DFT results

When CePd2Al3In5 [Cm] is calculated with HSE12s, the magnetization M is 0.1 μ_B/atom.

When the neutral V_Na defect in WCoLaNaO6 [P2_1/m] (40 atoms per supercell) is calculated with GGA-PBEsol, the DOS within ~0.4 eV of EF is 0.367 states/eV per atom, the spin polarization ratio near the Fermi energy is -85.20 %, the net spin magnetic moment per cell is 13 μB and the largest local magnetic moment (spin contribution) is 2.630 μB.

Measurements on CuZn (Pm-3m) find a volume of 12.77 Å³/atom (diffraction). When CuZn [Fd-3m] is calculated with SevenNet-0 (machine-learned potential), the volume is 13 Å³/atom.

When the (100) surface plane of NiCu2AsS4 [I-42m] (7.8 Å thick layer) is calculated with GGA-PBEsol, the DOS within ~0.2 eV of EF is 0.532 states/eV per atom.

We ran r²SCAN+SOC on the neutral Pd_In defect (site 2 of 2) in In3PdPt12 [P4/mmm] (32-atom supercell, elemental reference states) (remark: doubtful: it includes the strain energy of another functional's geometry) and found that its formation enthalpy is 1.4 eV.

We ran r2SCAN meta-GGA on the (11-20) surface plane of Pd6Ba2GeAs [R-3m] (13.3 Å thick layer) and found that its surface energy per unit area is 0.9 J m-2.

We ran SevenNet-0 (machine-learned potential) on PdGaCu2Zr8 [P422] and found that its shear sound speed (polycrystalline) is 1.347 km s⁻¹ and its elastic-constant Debye temperature TD is 168.7 K.

When the (10-10) surface plane of W2Nb [P-3m1] (11.7 Å thick layer) is calculated with rev-vdW-DF2, the theoretical electronic band gap is 0.0 eV.

We ran MACE-MPA-0 (machine-learned potential) on the (110) surface plane of CuY3 [P4/mmm] (12.2 Å thick layer) and found that its surface energy per unit area is 0.8 J m-2.

We ran SCAN+rVV10 on the (001) surface of SrGeN2 [P21/c] (13.1 Å film) and found that its E_vac − E_CBM is 1.6 eV.

When Ru3CuAl6 [Amm2] is calculated with r²SCAN+D3(BJ)-ATM, the DOS within ~0.2 eV of EF is 0.328 states/eV per atom.

When the Ag_Rh defect (site 2 of 5) in Rh14FeMo [P4/mmm] (1 of 28 replaced) is calculated with BEEF-vdW (remark: doubtful: it includes the strain energy of another functional's geometry), the ΔE_sub is 0.4 eV.

We ran HSE06 hybrid DFT on the (10-10) surface plane of Sn6InCu3Au2 [P-3m1] (11.2 Å thick layer) and found that its electron work function is 4.3 eV.

When the neutral Sn_i defect in Sn3ZnMgO8 [Cm] (26 atoms per supercell) is calculated with OFR2, the theoretical width of the largest electronic gap close to EF is 1.230 eV and the theoretical HOMO-LUMO gap is 1.230 eV.

We ran HSE06 hybrid DFT on beta-hafnium molybdate [C2/c] and found that its theoretical width of the largest electronic gap close to EF is 4.372 eV and its theoretical HOMO-LUMO gap is 4.372 eV.

When the (110) surface plane of Cr5V3 [P4/mmm] (8.1 Å thick layer) is calculated with GGA-PBEsol, the electron work function is 4.8 eV.

We ran r2SCAN meta-GGA on the neutral Zr_Ga defect in AlGaZr [Pnma] (24 atoms per supercell) and found that its avg. 1NN radial relaxation around the defect (+ outward, − inward) is 0.072 Å and its maximum atomic displacement in the host lattice is 0.174 Å.

When the (110) surface plane of Cr2WTa [Fm-3m] (8.6 Å thick layer) is calculated with MGGAC, the DOS within ~0.2 eV of EF is 0.889 states/eV per atom.

We ran sX-LDA on the (100) surface of Al5P2Sb3 [Imm2] (8.3 Å film) and found that its theoretical electronic band gap is 1.4 eV.

We ran GGA-PBEsol on the neutral C_i defect in AlTi8C4 [C2/m] (26 atoms per supercell) (remark: doubtful: it relaxed to a cell whose proportions differ from the given one's by over 8%) and found that its DOS within ~0.4 eV of EF is 0.551 states/eV per atom.

When MnTi4Se8 [F-43m] is calculated with GGA-PBEsol, the magnetization M is 0.5 μ_B/atom.

When the (11-20) surface plane of SnPbPo2 [R-3m] (9.2 Å thick layer) is calculated with HSE06 hybrid DFT, the E_vac − E_CBM is 3.9 eV.

We ran GGA-PBEsol on In2AsSb [C2/m] and found that its volume is 25 Å³/atom.

When the (11-20) surface of Ti2PdN [P63/mmc] (7.4 Å film) is calculated with r2SCAN meta-GGA, the theoretical electronic band gap is 0.0 eV.

We ran GGA-PBEsol on Al6Ni4CoIr [Fmm2] (remark: doubtful: it relaxed to a cell whose proportions differ from the given one's by over 8%) and found that its DOS within ~0.4 eV of EF is 0.491 states/eV per atom.

We ran HSE06 hybrid DFT on the (100) surface of Ta6VFe [I4/mmm] (6.7 Å film) and found that its theoretical electronic band gap is 0.0 eV.

When ScSeS [P-1] is calculated with r²SCAN+SOC, the theoretical electronic band gap is 1.4 eV.

We ran GFN1-xTB (tight binding) on the Y_Ti defect in corundum-type dititanium trioxide (1 of 16 replaced) and found that its DOS within ~0.4 eV of EF is 1.538 states/eV per atom.

When the (110) surface plane of Zn4Ru [I4/m] (8.8 Å thick layer) is calculated with GGA-PBEsol, the electron work function is 3.6 eV.

We ran mBEEF on HoFe3BC [P63/mmc] and found that its DOS within ~0.4 eV of EF is 0.995 states/eV per atom, its spin polarization ratio near the Fermi energy is -68.38 % and its largest local magnetic moment (spin contribution) is 3.439 μB.

We ran HSE06 hybrid DFT on the neutral V_Sc defect in Au2RhSc [P4/mmm] (32-atom supercell, elemental reference states) (remark: doubtful: it includes the strain energy of another functional's geometry) and found that its formation enthalpy is 4.2 eV.

We ran HSE06 hybrid DFT on V substituting for Te in a sheet of Ti2TeSe6 (1 in 5) (remark: doubtful) and found that its E_vac − E_VBM is 6.0 eV.